[PET-MAD-S 1.6 (machine-learned potential)] ScInAl2O6 (space group P-3m1), at 6 GPa: volume = 10.3 Å³/atom
[DFT-LDA] hexagonal AgSn4 (space group P-6m2): volume = 23.8 Å³/atom
[DFT-LDA] tetragonal Ca2TiNbO6 (space group P4/mmm): volume = 11.7 Å³/atom
[PET-MAD-S 1.6 (machine-learned potential)] monoclinic Sc3AlB2N6 (space group Cm): volume = 10.6 Å³/atom
[PET-OMat-S (machine-learned potential)] orthorhombic In2GaNAs2 (space group Imm2): volume = 22.4 Å³/atom
[DFT (PBE)] trigonal NiCo5Pd2 (space group P3m1), +3% (0001) biaxial strain: volume = 12.7 Å³/atom
[DFT (PBE)] LuBiAl2O6 (space group R3): volume = 10.9 Å³/atom
[DFT (PBE)] HfZrSi2O8 (space group I-4): volume = 10.0 Å³/atom
[DFT (PBEsol)] monoclinic Ta3NbC2 (space group P2/m): volume = 13.7 Å³/atom
[r2SCAN meta-GGA] B-Ta2O5: volume = 12.0 Å³/atom [experiment: Ta2O5 (Pmmm): volume = 12.73 Å³/atom (diffraction)]
[DFT (PBEsol)] YInAlAs3 (space group I4mm): volume = 21.8 Å³/atom
[DFT (PBEsol)] HfTi2MoO8 (space group Cmmm): volume = 11.1 Å³/atom
[PBE+D3(BJ)] tetragonal ZnSnO2 (space group P4mm): volume = 16.8 Å³/atom
[MACE-MPA-0 (machine-learned potential)] trigonal TaNb2N3 (space group P-3m1): volume = 11.1 Å³/atom
[PET-MAD-S 1.6 (machine-learned potential)] elpasolite Cs2LiYCl6 (space group Fm-3m): volume = 28.9 Å³/atom [experiment: volume = 28.82 Å³/atom (diffraction)]
[revPBE] gahnite (ZnAl2O4), +3% (001) biaxial strain: volume = 10.2 Å³/atom [experiment: unstrained ZnAl2O4 (Fd-3m): volume = 9.44 Å³/atom (diffraction)]
[DFT (PBEsol)] Ti (space group P6/mmm), at 2 GPa: volume = 16.2 Å³/atom [experiment: Ti (P63/mmc) at ambient pressure: volume = 17.66 Å³/atom (diffraction)]
[MACE-MPA-0 (machine-learned potential)] orthorhombic Pb2FeO3 (space group Immm): volume = 16.2 Å³/atom
[RPBE] tetragonal Nb2O5 (space group I4/mmm): volume = 19.5 Å³/atom [experiment: Nb2O5 (C2/c): volume = 11.91 Å³/atom (diffraction)]
[bond-order (force field)] Cd3SeTe2 (space group C222) (remark: doubtful: it relaxed to a cell whose proportions differ from the given one's by over 8%): volume = 28.3 Å³/atom
[RPBE] GeSiS4 (space group I-4): volume = 26.0 Å³/atom
[MACE-MPA-0 (machine-learned potential)] TaNO (space group C2/m), +1.6% uniaxial strain along [100]: volume = 13.9 Å³/atom [experiment: unstrained TaNO (C2/m): volume = 13.51 Å³/atom (diffraction)]
[MACE-MPA-0 (machine-learned potential)] monoclinic LiTaO3 (space group C2/c): volume = 12.5 Å³/atom [experiment: LiTaO3 (R3c): volume = 10.57 Å³/atom (293 K, diffraction)]
[DFT (PBE)] rhombohedral Zn4SSeTe2 (space group R3m): volume = 25.7 Å³/atom